Experiment gives unstrained Li2O (Fm-3m) a volume of 8.26 Å³/atom (diffraction). When Li2O (Fm-3m, #225) (-1% biaxial strain in the (001) plane) is calculated with rigid-ion Morse (force field), the volume is 8.2 Å³ per atom. Measurements on unstrained PbTiO3 (P4mm) find a volume of 12.62 Å³/atom (298 K, diffraction). We ran SevenNet-l3i5+D3(BJ) (machine-learned potential) on tetragonal PbTiO3 (P4mm) (-1% biaxial strain in the (001) plane) and found that its volume is 13.2 Å³ per atom. When ordered Al0.5Sc0.25In0.25N (R-3m, #166) is calculated with DFT-PBEsol, the volume is 10.1 Å³ per atom. Experimentally, unstrained Ir (Fm-3m) has a volume of 14.15 Å³/atom (diffraction). When Ir (+3% biaxial strain in the (001) plane) is calculated with PET-OMat-S (machine-learned potential), the volume is 15.0 Å³ per atom. We ran Tersoff (force field) on Ge2Si (I41/amd, #141) (+3% biaxial strain in the (001) plane) and found that its volume is 22.5 Å³ per atom. In the lab, ZnO (P63mc) shows a volume of 11.80 Å³/atom (diffraction). We ran AM05 on wurtzite ZnO (P63mc) and found that its volume is 11.9 Å³ per atom. In experiments on BaSe (Fm-3m), the volume is 35.94 Å³/atom (diffraction). We ran rev-vdW-DF2 on rock-salt BaSe and found that its volume is 37.1 Å³ per atom. Experimentally, ScCl3 (R-3) has a volume of 26.11 Å³/atom (293 K, diffraction). We ran AM05 on ScCl3 (Pm-3m, #221) and found that its volume is 30.2 Å³ per atom. Measurements on In (I4/mmm) find a volume of 26.02 Å³/atom (diffraction). When In (I4/mmm) is calculated with DFT (LDA), the volume is 24.9 Å³ per atom. We ran DFT-PBEsol on YGaN2 (P3m1) (-3% biaxial strain in the (0001) plane) and found that its volume is 14.2 Å³ per atom. In experiments on CaZn2P2 (P-3m1), the volume is 19.31 Å³/atom (diffraction). We ran DFT-PBEsol on CaZn2P2 (P-3m1, #164) and found that its volume is 18.5 Å³ per atom. When MgHg2S3 (I-4m2, #119) is calculated with DFT-PBEsol, the volume is 24.4 Å³ per atom.